{"compound": "Al₅P₄As", "space_group": "R3m", "method": "PET-OMat-S (machine-learned potential)", "formation energy per atom [eV per atom]": -0.59}
{"compound": "khatyrkite (Al₂Cu)", "system": "Ag_Cu, 1 in 8", "method": "DFT-PBEsol", "substitution energy [eV]": 0.68}
{"compound": "strontium disilicide", "space_group": "Pnma", "system": "V_Si⁰ (site 2 of 3), 24-atom cell, Si-rich", "method": "DFT-PBEsol", "formation enthalpy [eV]": 1.20}
{"compound": "ZrCu₂Cd intermetallic", "space_group": "Fm-3m", "system": "Au_Cu, 1 in 16", "method": "DFT-PBE", "D(E) averaged from about 0.4 eV below to about 0.4 eV above EF [states/eV per atom]": 0.405}
{"compound": "(001) tin disulfide surface", "space_group": "Fd-3m", "system": "5.3 Å film", "method": "DFT-PBE", "E_vac − E_CBM [eV]": 4.77, "experimental value": "SnS2 (2H polytype, hexagonal layered, P-3m1): electron affinity = 4.16 eV (single crystal, (001) face, 300 K, IPES and XPS secondary electron cut-off)"}
{"compound": "(11-20) GaAlPSb surface", "space_group": "R3m", "system": "4.1 Å film", "method": "revPBE", "calculated bandgap energy [eV]": 1.71}
{"compound": "(100) theta-aluminum oxide surface", "system": "5.8 Å film", "method": "DFT-PBE", "ionisation energy [eV]": 6.99}
{"compound": "wurtzite ZnTe", "space_group": "P63mc", "system": "(10-10) surface, 14.8 Å film", "method": "DFT-PBEsol", "E_surf [J/m2]": 0.30, "experimental value": "ZnTe (F-43m): surface energy = 0.56 J/m² ((110) face, fracture energy, fracture experiments)"}
{"compound": "molybdenum nickel silicide (MoNiSi)", "space_group": "F-43m", "system": "V_Ni⁰, 24-atom cell", "method": "DFT-PBEsol", "D(E) averaged from about 0.4 eV below to about 0.4 eV above EF [states/eV per atom]": 0.934, "spin polarisation of the electronic states near the Fermi level [%]": 7.48, "largest on-site spin moment [μ_B]": 0.270}
{"compound": "YPtZn intermetallic", "space_group": "I4mm", "system": "(110) surface plane, 12.4 Å film", "method": "revPBE", "D(E) averaged from about 0.2 eV below to about 0.2 eV above EF [states/eV per atom]": 0.455}
{"compound": "lithium lanthanum antimonide (LiLaSb₂)", "space_group": "P4/nmm", "system": "(100) surface plane, 8.7 Å film", "method": "DFT-PBEsol", "work function φ [eV]": 3.99}
{"compound": "Hf3ZrO8", "space_group": "P-42m", "system": "neutral Zr-on-Hf antisite (site 2 of 2), 24-atom cell, from the pure elements", "method": "DFT-PBEsol", "remark": "doubtful", "formation enthalpy [eV]": 0.31}